Zn4CaSe5 (space group I-4m2, tetragonal) by PBEsol (remark: without LO-TO splitting) → highest zone-center phonon frequency 282 cm⁻¹
ordered Sn0.5Si0.5O2 (space group Cmmm, orthorhombic), pressure: 5 GPa by PBEsol (remark: without LO-TO splitting) → highest zone-center phonon frequency 853 cm⁻¹
Ga6InP7 (space group R3m, rhombohedral) by HSE06 (remark: without LO-TO splitting) → highest zone-center phonon frequency 397 cm⁻¹
AlTiSr2O6 (space group Fm-3m, cubic) by PBEsol (remark: without LO-TO splitting) → highest zone-center phonon frequency 777 cm⁻¹
Ag5Sn (space group R32) by LDA (remark: without LO-TO splitting) → highest zone-center phonon frequency 172 cm⁻¹
wurtzite InSb (space group P63mc), +1.8% shear strain between [1-100] and [0001] by r2SCAN (remark: without LO-TO splitting) → highest zone-center phonon frequency 175 cm⁻¹ [measured: unstrained InSb (zinc blende, F-43m): highest zone-centre phonon 180 cm⁻¹ (Raman spectroscopy)]
Na3BrF2 (space group P-3m1, trigonal) by SOGGA11 (remark: without LO-TO splitting) → highest zone-center phonon frequency 284 cm⁻¹
MgZn4SSe4 (space group R3m) by r2SCAN (remark: without LO-TO splitting) → highest zone-center phonon frequency 340 cm⁻¹